DFT results

CdHg2S2Se in R3m, #160, -0.75% biaxial strain in the (0001) plane by r2SCAN+D4 → cell volume per atom 26.6 A^3/atom
VRu8 in I4/mmm, #139 by r2SCAN → cell volume per atom 13.5 A^3/atom
Cs2Ca2AsSb in P4mm, #99 by SevenNet-0 (machine-learned potential) (remark: doubtful: it relaxed to a cell whose proportions differ from the given one's by over 8%) → cell volume per atom 41.7 A^3/atom
V3WTi2C6 in P-3m1, #164 by r2SCAN → cell volume per atom 9.5 A^3/atom
Sc4Se3Te3 in R-3m, #166, -1.5% biaxial strain in the (0001) plane by HSE06+D3 → cell volume per atom 26.7 A^3/atom
Sr2CoGe in R3m, #160, -2% uniaxial strain along [0001] by HSE06 → cell volume per atom 30.2 A^3/atom
Rh5Cu2 in Immm by r2SCAN → cell volume per atom 13.2 A^3/atom
CoCu6 in R-3m, #166 by MACE-MPA-0 (machine-learned potential) → cell volume per atom 11.8 A^3/atom
InGaPSb in P2221, #17 by r2SCAN → cell volume per atom 27.2 A^3/atom
KPrS2 in R-3m, #166 by PBEsol → cell volume per atom 26.7 A^3/atom; vs expt.: volume 27.77 Å³/atom (302 K, diffraction)
V5Ge3 in P63/mcm, #193, +2% uniaxial strain along [1-100] by r2SCAN (remark: doubtful) → cell volume per atom 14.3 A^3/atom; vs expt.: unstrained V5Ge3 (P63/mcm): volume 14.23 Å³/atom (diffraction)
CaAl2S4 in I422, -0.8% uniaxial strain along [100] by PET-OMAD-S (machine-learned potential) → cell volume per atom 21.1 A^3/atom
C2H3P in Cmc21, at 4.5 GPa by r2SCAN+rVV10 → cell volume per atom 9.9 A^3/atom
CrRu3 in Pmmn, #59 by HISS → cell volume per atom 12.6 A^3/atom
CdSn2As2 in R-3m by r2SCAN → cell volume per atom 24.7 A^3/atom
Ga4PAsSb2 in Amm2, #38, at 1.5 GPa by HSE06 → cell volume per atom 24.5 A^3/atom
RhPdAs in P4/nmm, #129 by r2SCAN → cell volume per atom 15.5 A^3/atom
Y4InGaN2 in P-6m2, #187 by MACE-MPA-0 (machine-learned potential) → cell volume per atom 20.4 A^3/atom
Ru3Ir in P3m1, #156, -1.2% biaxial strain in the (0001) plane by r2SCAN → cell volume per atom 13.5 A^3/atom
Sr3Ru2S7 in I4/mmm, #139 by r2SCAN → cell volume per atom 21.6 A^3/atom
calcium-ferrite-type CaGa2O4 in Pnma by GFN1-xTB (tight binding) → cell volume per atom 10.6 A^3/atom; vs expt.: CaGa2O4 (P21/c): volume 13.29 Å³/atom (diffraction)
CaGeTe2 in Imma, #74 by PET-OMAD-S (machine-learned potential) → cell volume per atom 28.7 A^3/atom
Mn4C in Pm-3m, #221 by PBEsol (remark: doubtful) → cell volume per atom 10.3 A^3/atom
NaHg in Pm-3m, #221 by PET-OMAD-S (machine-learned potential) → cell volume per atom 24.4 A^3/atom; vs expt.: NaHg (Cmcm): volume 25.26 Å³/atom (diffraction)